Calculations on trigonal CdZnSe2 [P3m1] (sheared by +1.5% between the [1-100] and [0001] axes) with HSE06@PBE yield a calculated smallest direct gap of 1.611 eV. Experimentally, unstrained CdZnSe2 (alloy, F-43m) has a band gap of 2.1 eV (experimental value quoted from Adachi's 2009 compilation).
Calculations on tetragonal MoAl2 [I4_1/amd] (at a pressure of 4 GPa) with WC yield a density of states within about 0.4 eV of the Fermi level of 0.769 states/eV per atom.
Calculations on hexagonal LuGaO3 [P6_3/mmc] with LAK yield a calculated smallest direct gap of 3.442 eV.
With DFT-PBEsol, we obtain for a 2D slab of HfSSe an electron affinity of 5.0 eV.
Calculations on orthorhombic GaB5N4P2 [Amm2] (at a pressure of 4.5 GPa) with PBE+D3(BJ) (remark: doubtful) yield a hole mass (harmonic mean over directions) of 0.376 m_e.
Calculations on orthorhombic InB2N3 [Cmc2_1] (under biaxial strain of -0.75% in the (100) plane) with PET-OMAD-S (machine-learned potential) yield a volume of 8 Å³/atom.
Calculations on 8H-ZnS (at a pressure of 6 GPa) with DFT (LDA) yield a volume of 18 Å³/atom. When ZnS (8-layer polytype, P63mc) at ambient pressure is measured, the volume is 19.71 Å³/atom (diffraction).
With PET-OMat-S (machine-learned potential), we obtain for monoclinic Sn5Si7 [Cm] a formation energy of 0.2 eV/atom.
Calculations on Li2CdSiO4 [C2/m] with DFT-PBEsol yield a shortest distance from Si to its first shell of neighbours of 1.764 Å and a longest distance from Si to its first shell of neighbours of 1.886 Å.
Calculations on Rb4PdPtC4 [C2/m] (+1.5% shear strain between [010] and [100]) with DFT-PBE (remark: doubtful) yield a mean electron effective mass of 0.35 m_e.
With DFT-PBEsol, we obtain for rhombohedral VTiC2 [R-3m] a density of states within about 0.2 eV of the Fermi level of 0.421 states/eV per atom and a mean Fermi velocity of 4.047 10⁵ m/s.
With PBE0@PBE, we obtain for monoclinic HfGeSi2O8 [Pm] (+3% biaxial strain parallel to (010), zero out-of-plane strain) a calculated band gap of 4.4 eV.
Calculations on cotunnite-type SrH2 [Pnma] (-3.6% biaxial strain in the (001) plane, other dimensions held) with RPBE yield a calculated band gap of 3.2 eV.
Calculations on orthorhombic NaLiCr2F8 [Immm] (under biaxial strain of +0.8% in the (100) plane) with DFT-PBEsol (remark: doubtful) yield a hole mass (harmonic mean over directions) of 6.075 m_e.
With hybrid DFT (HSE06), we obtain for orthorhombic Ga2TeS [Fmmm] (at a pressure of 4.5 GPa) a calculated band gap of 0.0 eV.
With rev-vdW-DF2, we obtain for orthorhombic PbSnSSe [Amm2] a lattice constant a of 4.290 Å, a lattice constant b of 4.210 Å, a lattice constant c of 11.75 Å, a density of 6.840 g/cm³, a mean distance to the nearest neighbour of 2.726 Å and a shortest distance from Se to its first shell of neighbours of 2.696 Å.
Calculations on Ga4Te3Se [P3m1] with r²SCAN+D3(BJ) yield a volume of 29 Å³/atom.
Calculations on InGaPAs [P3m1] (+0.75% uniaxial strain along [0001]) with DFT-PBEsol (remark: without LO-TO splitting) yield a highest zone-center phonon frequency of 334 cm-1.
Calculations on Bi2O2Se [I4/mmm] (+1.5% shear strain between [100] and [001]) with DFT (LDA) yield an energy relative to the unstrained cell of 0.239 meV/atom and a shear stress of 0.285 GPa.
Calculations on rhombohedral CdCl2 [R-3m] with PET-OMat-S+D3(BJ) (machine-learned potential) (remark: without LO-TO splitting) yield a highest zone-center phonon frequency of 222 cm-1.
Calculations on tetragonal Ba2ZrSnO6 [P4/mmm] with DFT-PBE yield a lowest optical phonon at the zone centre (negative if imaginary) of 83.09 cm⁻¹.
With DFT-PBEsol, we obtain for rock-salt ScN [Fm-3m] (remark: without LO-TO splitting) a highest zone-center phonon frequency of 305 cm-1. When ScN (Fm-3m) is measured, the highest zone-centre phonon is 340.7 cm⁻¹ (film, spectroscopic ellipsometry).
Calculations on B1 BaSe (at a pressure of 0.5 GPa) with vdW-DF2 yield a hole mass (harmonic mean over directions) of 0.500 m_e.
Calculations on MgGeTe3 [Pm] with PBE0 (remark: doubtful: the step to a band edge, which was taken from another method's bands, may not hold here) yield a calculated smallest direct gap of 1.602 eV.